crystal; symmetry; system; method; V/N [Å3/atom]; experiment
parascandolaite (MgKF3); -; -; PET-OMat-S (machine-learned potential); 13.3; volume = 12.70 Å³/atom (diffraction)
AlYO3; #74; -2.25% uniaxial deformation along [100]; r2SCAN meta-GGA; 10.0; unstrained AlYO3 (P63/mmc): volume = 12.34 Å³/atom (diffraction)